DFT results

[rev-vdW-DF2] W₃Ta₂Hf (P3̄m1, No. 164), in the unit cell of TiTa₂W₃: electronic density of states near the Fermi level (within about 0.2 eV) = 0.942 states/eV per atom
[DFT-LDA] Zn₂MgO₃ (Immm, No. 71): volume = 10.2 Å^3/atom
[rVV10] ordered CrSe₁.₂₅S₀.₇₅ (Cm, No. 8): hole eff. mass (directional harmonic avg.) = 2.038 m_0, VRH shear modulus G = 21.04 GPa, Hill-averaged Young's modulus = 55.07 GPa, frequency of the highest optical mode at Γ in the computed cell = 442.8 cm-1, enthalpy of mixing ΔH_mix from the P63/mmc end members CrS₂ and CrSe₂ = 0.144 meV/atom, VRH Poisson's ratio = 0.309
[PBEsol0] SnC (P3m1), +2.4% biaxial strain in the (0001) plane: calculated minimum direct band gap = 1.902 eV
[r²SCAN-L] Hf2CoPtGe2 (P3m1): electronic density of states near the Fermi level (within about 0.2 eV) = 0.491 states/eV per atom
[r²SCAN] In2AlSbAs2 (Cm) (remark: without LO-TO splitting): highest-frequency Γ mode without LO–TO splitting = 341 cm-1
[r²SCAN] Al₂GaInN₃P (Pm, No. 6): electronic density of states near the Fermi level (within about 0.2 eV) = 0.032 states/eV per atom
[HSE06+D3(BJ)] Pt₃HfS₈ (P3̄m1, No. 164), (0001) in-plane biaxial strain of +3%, no out-of-plane cell relaxation: calculated VBM–CBM gap = 0.75 eV
[GGA-PBEsol] In6LuScO2 (Fm-3m), on the lattice of Y6LuScO2: electronic density of states near the Fermi level (within about 0.2 eV) = 0.784 states/eV per atom
[SOGGA11] ordered YTaGe₀.₅Si₀.₅ (P4mm, No. 99): E_f = -0.70 eV atom⁻¹
[r²SCAN+rVV10+SOC] BeCd₄SeTe₄ (I4̄m2, No. 119): volume = 30.7 Å^3/atom
[HSE] C15 TiCo2 (Fd-3m), +3% biaxial strain in the (110) plane: lowest ω_opt(Γ) (< 0 if imaginary) = -128.0 cm-1
[r²SCAN] ordered LiTa₀.₅Nb₀.₅O₃ (Amm2, No. 38), (001) in-plane biaxial strain of +1%, no out-of-plane cell relaxation: average nearest-neighbor distance = 1.901 Å, smallest first-neighbour distance of tantalum = 1.787 Å, first-shell Ta bond distance (max.) = 1.981 Å
[PBE0-1/3] GaBAs₂ (P4̄m2, No. 115), P = 3 GPa: calculated minimum direct band gap = 2.557 eV
[GGA-PBEsol] K₂NaI₃ (I4/mmm, No. 139): θ_D from the mean sound velocity = 137.8 K
[QSGW] hexagonal diamond silicon, (112̄0) in-plane biaxial strain of +2%, no out-of-plane cell relaxation: calculated VBM–CBM gap = 1.00 eV [measured: unstrained Si (4-layer polytype, P63/mmc): band gap = 1.2 eV (optical transmission)]
[MACE-MPA-0 (machine-learned potential)] CrAu2Pd (P4/mmm): lowest ω_opt(Γ) (< 0 if imaginary) = 85.53 cm-1
[SevenNet-l3i5 (machine-learned potential)] Mn₂TaZr (Cmmm, No. 65): frequency of the highest optical mode at Γ in the computed cell = 207.7 cm-1
[PET-OMat-S+D3(BJ) (machine-learned potential)] In3Ga3S3TeSe2 (P31m): VRH shear modulus G = 15.06 GPa, Hill-averaged Young's modulus = 38.30 GPa, frequency of the highest optical mode at Γ in the computed cell = 282.3 cm-1, enthalpy of mixing ΔH_mix from the P3m1 end members InGaSSe and InGaSTe = -0.810 meV/atom, VRH Poisson's ratio = 0.272
[PBEsol+DMFT] Sn₂VI₆ (C2/m, No. 12): max. long-lived d moment (PM state) = 3.005 μ_B, instantaneous d-shell moment (maximum over sites) = 3.086 μ_B
[EAM (force field)] Ti2TaW3 (P3m1): VRH shear modulus G = 85.87 GPa, Hill-averaged Young's modulus = 223.0 GPa, elastic constant C11 = 319.4 GPa, elastic constant C12 = 123.5 GPa, elastic constant C13 = 107.6 GPa, elastic constant C33 = 343.4 GPa
[HSE] Ga₂CaSiN₄ (I4̄2m, No. 121), P = 3 GPa: calculated minimum direct band gap = 3.532 eV
[GGA-PBEsol] AgEuSeF (P4/nmm, No. 129), ε = +3% along [110], all other strain components zero (remark: without LO-TO splitting): highest-frequency Γ mode without LO–TO splitting = 269 cm-1
[vdW-DF3-opt1] WRh (Pmma) (remark: doubtful: differences from other cells or methods may come from unequal k-meshes, smearings or other settings): lowest ω_opt(Γ) (< 0 if imaginary) = 86.73 cm-1
[TM] post-perovskite magnesium metasilicate, shear strain of +3.38% between the [010] and [100] directions: energy relative to the unstrained structure = 2.746 meV/atom, stress in shear = 3.160 GPa
[GGA-PBEsol] VFe3 (Pm-3m), +0.5% uniaxial strain along [111] (remark: doubtful): electronic density of states near the Fermi level (within about 0.2 eV) = 0.951 states/eV per atom, avg. Fermi velocity v_F = 3.660 10⁵ m/s, spin polarisation near the Fermi level = -35.18 %, largest single-site spin moment (m_max) = 1.099 μ_B, energy relative to the unstrained structure = 0.339 meV/atom, uniaxial stress (+ tensile, − compressive) = 2.036 GPa
[SCAN+rVV10] arsenic nitride (AsN) (C2/m, No. 12): calculated minimum direct band gap = 2.320 eV
[r²SCAN+D3(BJ)-ATM] Sc₂Mg₂N₂SO (I4/mmm, No. 139): E_f = -2.03 eV atom⁻¹
[MACE-MPA-0+D3(BJ) (machine-learned potential)] aluminium sulphide (Al₂S₃) (C2/m, No. 12), biaxial ε_∥ = -2%, (001) plane: lowest ω_opt(Γ) (< 0 if imaginary) = 58.99 cm-1
[MACE-MPA-0 (machine-learned potential)] Ca₃NP (P6₃/mmc, No. 194): E_f = -0.87 eV atom⁻¹
[GGA-PBEsol] Bi₂In₄Ca (C2/m, No. 12): volume = 27.3 Å^3/atom
[r²SCAN+D3(BJ)-ATM] SbInO₃ (Pna2₁, No. 33): calculated VBM–CBM gap = 2.90 eV